First-principles data

Crystal; Space group; System; Functional; Remark; Result; expt.
HgZn17PdTe18; Pmn21; -; DFT (r2SCAN); -; atomic volume 28.4 Å³/atom; -
Sr3Ag2As3; Cmcm; -; DFT (r2SCAN); -; atomic volume 27.0 Å³/atom; -
Sr29Pb2La2Cr31O128; I-4; -; DFT-PBEsol; -; "mass density 4.36 g cm⁻³; formation energy ΔEcp relative to the most competing phases 28 meV/atom"; -
fergusonite YNbO4; -; -; hybrid DFT (HSE06); -; calculated energy band gap 5.24 eV; band gap = 4.1 eV (powder, absorption edge and luminescence excitation)
MnP-type IrSi; -; (011) slab; DFT (r2SCAN); -; vacuum work function 4.82 eV; IrSi (Pnma): work function = 5.08 eV (photoemission in UHV)
Ni10Co5O16; C2; -; r²SCAN+U; -; formation energy from the elements -1.17 eV/atom; -
Mg2Ti3Pt21Cu2; R-3m; -; DFT (r2SCAN); -; atomic volume 14.9 Å³/atom; -
In2O3; R-3m; (0001) surface; r²SCAN+rVV10; -; "semilocal IP 7.82 eV; electron affinity at the semilocal level 6.37 eV"; In2O3 (Ia-3): ionisation energy = 8.15 eV, electron affinity = 4.3 eV
Y3Ga3Ir2O12; Ia-3d; -; DFT (r2SCAN); -; "elastic shear modulus 61 GPa; elastic modulus 164 GPa"; -
NiTi2O5; Cmcm; -; r²SCAN+U; -; atomic volume 11.3 Å³/atom; -
Sc3HfN3; Pm-3m; -; DFT (r2SCAN); the magnetic order is undecided; "max. atomic moment 0.08 Bohr magnetons; spontaneous magnetization 0.06 T; abs((N_↑ − N_↓)/(N_↑ + N_↓)) at EF 5 %; energy of the lowest non-ferromagnetic order relative to the ferromagnetic state 2 meV per magnetic atom"; -
Rb2Te3; Immm; -; DFT (LDA); -; total magnetic moment per atom 0.00 Bohr magnetons per atom; -
RaTiN2; P4/nmm; -; r²SCAN+rVV10; -; atomic volume 16.7 Å³/atom; -
Sn; Cmmm; -; r²SCAN+rVV10; -; "mass density 7.12 g cm⁻³; cohesive energy (E_coh) 3.37 eV/atom; density of states at the Fermi level 0.482 per eV per atom"; "Sn (A5, I41/amd): density = 7.3 g/cm³ (298 K); Sn (I41/amd): cohesive energy = 3.14 eV per atom (0 K)"
CoAl6; Cmcm; (100) surface, no spin; DFT (r2SCAN); -; vacuum work function 4.23 eV; -
Ni5Be6; Immm; (121) slab, no spin; DFT (r2SCAN); -; γ_surf 2.41 J/m2; -